Simulation summary

We ran DFT-PBEsol on TiTe2 (Fd-3m) and found that its cell volume per atom is 26.2 Å³/atom. In experiments on TiTe2 (P-3m1), the volume is 26.76 Å³/atom (diffraction).

We ran PBEsol+D3(BJ) on Rb2SCl6 (Fm-3m) and found that its cell volume per atom is 24.6 Å³/atom.

When Ba2SrRuO6 (R-3) is calculated with HISS (remark: not the ground state), the cell volume per atom is 15.2 Å³/atom.

When Cu2ZnSnSe4 (I-42m) (biaxial ε_∥ = +1%, (110) plane) is calculated with PET-OMAD-S (machine-learned potential), the cell volume per atom is 22.9 Å³/atom. Experiment gives unstrained Cu2ZnSnSe4 (I-42m) a volume of 22.93 Å³/atom (diffraction).

We ran DFT-HSE06 on Ag2HgSnS4 (I-42m) (+0.5% axial strain in the [001] direction) and found that its cell volume per atom is 24.9 Å³/atom.

When AgCuCo2O4 (P-6m2) is calculated with PET-OMat-S (machine-learned potential), the cell volume per atom is 10.6 Å³/atom.

When ordered In0.4Ga0.6P0.8Sb0.2 (R3m) (biaxial ε_∥ = +0.8%, (0001) plane) is calculated with DFT-HSE06, the cell volume per atom is 24.4 Å³/atom.

We ran DFT-HSE06 on La3AuS6 (P-1) and found that its cell volume per atom is 25.9 Å³/atom.

We ran DFT-PBEsol on AlN (P42/mnm) (external pressure of 6 GPa) and found that its cell volume per atom is 10.6 Å³/atom. Experiment gives AlN (P63mc) at ambient pressure a volume of 10.43 Å³/atom (diffraction).

When NaHS (R3m) is calculated with PET-OMAD-S (machine-learned potential), the cell volume per atom is 16.6 Å³/atom.

We ran DFT-PBEsol on Li2SnGeS4 (Cm) and found that its cell volume per atom is 20.4 Å³/atom.

When ScInSnAl (Pmmm) is calculated with DFT-r2SCAN, the cell volume per atom is 21.3 Å³/atom.